formula	space group	theory	gap slope with pressure [meV/GPa]	computed gap slope with log volume [eV]	computed least direct gap slope with log volume [eV]	hydrostatic bulk modulus [GPa]	expt.
C10H7FN2O2	P2_1	r²SCAN+rVV10	-71.5	1.03	0.88	14.5	-
PbGeO3	Pm-3m	DFT-r2SCAN	43.5	-8.37	-14.9	193	bulk modulus 196 GPa (powder, Birch-Murnaghan fit to diamond-anvil-cell P-V data)